ordered Mo0.25W0.75S2 (Imm2, orthorhombic) by r2SCAN+D3(BJ) → cell parameter a 3.169 Å, lattice parameter b 24.75 Å, c 5.490 Å, mass per unit volume 6.973 g/cm³, mean NN distance 2.402 Å, shortest W nearest-neighbour distance 2.397 Å
Pb4Sb6S13 (P1, triclinic), at p = 1 GPa by r2SCAN+rVV10 → cell parameter a 3.978 Å, lattice parameter b 16.32 Å, c 17.30 Å, mass per unit volume 5.907 g/cm³, mean NN distance 2.560 Å, shortest Sb nearest-neighbour distance 2.422 Å [measured: Pb4Sb6S13 (robinsonite, P-1) at ambient pressure: density = 5.74 g/cm³ (calculated from X-ray cell)]
In2Sr6O (Fm-3m, cubic), -1% [111] uniaxial strain by DFT (r2SCAN) → cell parameter a 10.66 Å, mass per unit volume 4.235 g/cm³, mean NN distance 2.833 Å, shortest Sr nearest-neighbour distance 2.570 Å, maximum distance from Sr to its first-shell neighbors 2.570 Å, mean transverse normal strain 0.196 %
L10 RhTi by DFT (r2SCAN) → cell parameter a 2.939 Å, c 3.410 Å, mass per unit volume 8.502 g/cm³, mean NN distance 2.688 Å [measured: a = 4.173 Å (CuAu type); RhTi (phase not stated): density = 8.31 g/cm³]
C8H12O4 (P-1, triclinic) by HSE06+D3 → cell parameter a 5.669 Å, lattice parameter b 5.981 Å, c 6.242 Å, mass per unit volume 1.490 g/cm³, mean NN distance 1.118 Å
W3Ti5CN3 (Imm2, orthorhombic), at p = 4 GPa by DFT (r2SCAN) → cell parameter a 6.047 Å, lattice parameter b 6.958 Å, c 6.973 Å, mass per unit volume 9.564 g/cm³, mean NN distance 2.023 Å, shortest N nearest-neighbour distance 1.993 Å
chalcopyrite CdGeAs2 (I-42d), +0.75% biaxial strain in the (110) plane by DFT (PBEsol) → cell parameter a 5.946 Å, c 11.41 Å, mass per unit volume 5.512 g/cm³, mean NN distance 2.498 Å, shortest As nearest-neighbour distance 2.456 Å, maximum distance from As to its first-shell neighbors 2.632 Å [measured: unstrained CdGeAs2 (I-42d): density = 5.6 g/cm³ (crystalline state); unstrained CdGeAs2 (chalcopyrite, I-42d): a = 5.943, c = 11.217 Å (298 K)]
SnMg2O4 (C2/m, monoclinic) by DFT (r2SCAN) → cell parameter a 10.81 Å, lattice parameter b 3.168 Å, c 5.133 Å, mass per unit volume 4.808 g/cm³, mean NN distance 1.971 Å, conventional-cell β 114.6 ° [measured: SnMg2O4 (spinel, Fd-3m): density = 4.864 g/cm³ (X-ray density)]
NiPtFeMn (Pmmm, orthorhombic), at p = 3 GPa by DFT (PBEsol) → cell parameter a 3.620 Å, lattice parameter b 3.641 Å, c 3.666 Å, mass per unit volume 12.53 g/cm³, mean NN distance 2.567 Å
AgCNS (C2/c, monoclinic), -0.5% (100) biaxial strain by DFT (r2SCAN) → cell parameter a 8.729 Å, lattice parameter b 8.053 Å, c 8.110 Å, mass per unit volume 3.877 g/cm³, mean NN distance 1.526 Å, shortest Ag nearest-neighbour distance 2.125 Å [measured: AgCNS (C2/c): a = 8.774, b = 7.972, c = 8.182 Å (X-ray diffraction, on the paper's own axes); unstrained AgCNS (C2/c): density = 3.746 g/cm³]
Pt2Mg4YSr (Amm2, orthorhombic), +2% [100] uniaxial strain by DFT (r2SCAN) → cell parameter a 8.432 Å, lattice parameter b 4.171 Å, c 10.56 Å, mass per unit volume 5.935 g/cm³, mean NN distance 2.818 Å, shortest Y nearest-neighbour distance 2.975 Å
CrV2TiC4 (R3m, rhombohedral), +1.5% (0001) biaxial strain by DFT (r2SCAN) → cell parameter a 2.989 Å, c 28.64 Å, mass per unit volume 5.613 g/cm³, mean NN distance 2.087 Å, shortest Ti nearest-neighbour distance 2.138 Å, maximum distance from Ti to its first-shell neighbors 2.147 Å
Re2HfS3Se2Te (Cm, monoclinic) by r2SCAN+rVV10 → cell parameter a 17.17 Å, lattice parameter b 3.344 Å, c 6.809 Å, mass per unit volume 8.306 g/cm³, mean NN distance 2.470 Å, conventional-cell β 107.5 °
PbSrBaF6 (Imm2, orthorhombic), +1% [100] uniaxial strain by hybrid DFT (HSE06) → cell parameter a 4.285 Å, lattice parameter b 5.977 Å, c 12.64 Å, mass per unit volume 5.605 g/cm³, mean NN distance 2.540 Å, shortest Sr nearest-neighbour distance 2.519 Å
InAgSeTe (R3m, rhombohedral), +1.2% (0001) biaxial strain by DFT (r2SCAN) → cell parameter a 4.537 Å, c 21.34 Å, mass per unit volume 5.622 g/cm³, mean NN distance 2.729 Å, shortest Te nearest-neighbour distance 2.702 Å, maximum distance from Te to its first-shell neighbors 2.746 Å
Zr2TiPt4Si4 (Immm) by DFT (r2SCAN) → cell parameter a 4.026 Å, lattice parameter b 6.774 Å, c 12.94 Å, mass per unit volume 10.57 g/cm³, mean NN distance 2.500 Å, shortest Si nearest-neighbour distance 2.356 Å